awaruite (Ni$_3$Fe), biaxial ε$_∥$ = +2.4%, (001) plane
functional: EAM (force field)
energy relative to the unstrained cell: 4.954 meV/atom
mean in-plane stress, positive in tension: 2.593 GPa

FeMo$_7$ (space group Im-3m)
functional: SevenNet-0 (machine-learned potential)
shear modulus (Hill average): 16.88 GPa
Young's modulus (Hill average): 49.52 GPa
elastic constant C11: 308.8 GPa
elastic constant C12: 216.5 GPa
elastic constant C44: 7.26 GPa
Poisson's ratio (Hill average): 0.467

Ga$_8$P$_7$As (space group R3)
functional: optB88-vdW
volume: 19.9 Å³/atom

rutile niobium dioxide (space group P4$_2$/mnm)
functional: HSE06
calculated band gap: 0.00 eV
lab value: NbO2 (I41/a): band gap 0.88 eV

Zn7SSe6 (space group Imm2)
functional: PET-OMAD-S (machine-learned potential)
remark: without LO-TO splitting
top optical phonon: 308 cm-1

BePdF6 (space group R-3), -3.6% biaxial strain in the (0001) plane
functional: PBE
strain normal to the (0001) plane: 2.344 %

TiSnS$_4$ (space group Imma), +1% [001] uniaxial strain
functional: PET-MAD-S 1.6 (machine-learned potential)
volume: 21.9 Å³/atom

LaYRu$_6$Si$_4$ (space group Pmmm), biaxial ε$_∥$ = -3%, (010) plane
functional: PBEsol
density of states within about 0.4 eV of the Fermi level: 0.697 states/eV per atom
energy relative to the unstrained cell: 32.43 meV/atom
mean in-plane stress, positive in tension: -11.31 GPa

iridium (Ir) (space group Im-3m)
functional: PBEsol
remark: doubtful
net moment: 0.41 μB/atom

Sc$_8$AlInN$_{10}$ (space group P2/m), biaxial ε$_∥$ = +3%, (001) plane
functional: PET-MAD-S 1.6 (machine-learned potential)
volume: 11.6 Å³/atom

Tl$_2$CdGeTe$_4$ (space group I-42m), +2% [001] uniaxial strain
functional: PBEsol
remark: without LO-TO splitting
top optical phonon: 213 cm-1

CoNiGeSi (space group P2$_1$/m)
functional: PBE
remark: doubtful: it includes the strain energy of another functional's geometry
energy of formation: -0.38 eV/atom

Rh$_3$Ge (space group Pm-3m), in the unit cell of Pd$_3$Ge
functional: PET-OMat-S (machine-learned potential)
bulk modulus: 155 GPa

Pb$_3$ZrTi$_2$O$_9$ (space group P4mm), +1.6% [001] uniaxial strain
functional: MACE-MPA-0 (machine-learned potential)
volume: 14.9 Å³/atom

TiTa$_3$Co$_8$ (space group P-4m2), in the unit cell of TiMo$_3$Co$_8$
functional: PBE
net moment: 0.18 μB/atom

CrBiMoSb$_3$ (space group Pm), -1.2% [100] uniaxial strain
functional: MACE-MPA-0 (machine-learned potential)
volume: 24.1 Å³/atom

KLi$_2$CuO$_2$ (space group I4mm)
functional: MS2
remark: doubtful
hole mass (harmonic mean over directions): 2.314 m_e

copper cobalt sulfide (CuCo$_2$S$_4$) (space group Fd-3m)
functional: CHGNet 0.3.0 (machine-learned potential)
lowest optical phonon at the zone centre (negative if imaginary): 93.50 cm⁻¹

CuCrTe2 (space group P-4m2), +2% uniaxial strain along [100], other dimensions held
functional: PBEsol
net moment: 0.75 μB/atom

In3AlP2As2 (space group Pmm2), +3% biaxial strain in the (001) plane
functional: GW (G₀W₀@PBE)
calculated smallest direct gap: 0.700 eV

Si$_2$CGe (space group P-4m2), +2% [110] uniaxial strain
functional: LAK
calculated smallest direct gap: 0.266 eV

Cd6SSe2Te3 (space group Cm), -1.5% biaxial strain in the (001) plane
functional: PBE
lattice constant a: 16.43 Å
lattice constant b: 4.441 Å
lattice constant c: 10.88 Å
density: 5.410 g/cm³
mean distance to the nearest neighbour: 2.690 Å
shortest distance from S to its first shell of neighbours: 2.585 Å

α-yttrium dicarbide
functional: MACE-MPA-0 (machine-learned potential)
remark: without LO-TO splitting
top optical phonon: 1647 cm-1

bismuth tantalate (BiTaO$_4$) (space group I-4m2), at 5 GPa
functional: vdW-DF-C09
calculated smallest direct gap: 2.523 eV
lab value: BiTaO4 (P-1) at ambient pressure: band gap 2.77 eV (powder, UV-visible diffuse reflectance)

Mo$_3$WS$_8$ (space group Imm2), under uniaxial strain of +1.5% in the [001] direction, other dimensions fixed
functional: PBE+D3(BJ)
remark: doubtful
mean electron mass: 0.61 m_e

HfSi$_2$O$_6$ (space group C222), in the unit cell of TiSi$_2$O$_6$
functional: PBEsol
mean distance to the nearest neighbour: 1.634 Å
mean distance from the Hf site to its 4 nearest neighbours: 1.905 Å

Li$_2$Co$_3$VO$_8$ (space group R-3m)
functional: PW91
remark: doubtful: it includes the strain energy of another functional's geometry
energy of formation: -1.64 eV/atom

SiGe (space group Pnma), under uniaxial strain of +3% in the [010] direction, other dimensions fixed
functional: MACE-MPA-0 (machine-learned potential)
energy relative to the unstrained cell: 8.571 meV/atom
uniaxial stress, positive in tension: 4.065 GPa

MnCoAs (space group P4/nmm)
functional: MACE-MPA-0 (machine-learned potential)
volume: 13.7 Å³/atom

cubic perovskite BaMoO$_3$ (space group Pm-3m), at 6 GPa
functional: PBEsol
density of states within about 0.2 eV of the Fermi level: 0.350 states/eV per atom

Nd$_2$NiO$_4$ (space group I4/mmm)
functional: PBE
remark: not the ground state; doubtful
density of states within about 0.2 eV of the Fermi level: 0.512 states/eV per atom
spin polarisation near the Fermi level: 49.26 %

MgZnCl$_4$ (space group C2/m), biaxial ε$_∥$ = +3.6%, (100) plane
functional: LDA
mean electron mass: 0.40 m_e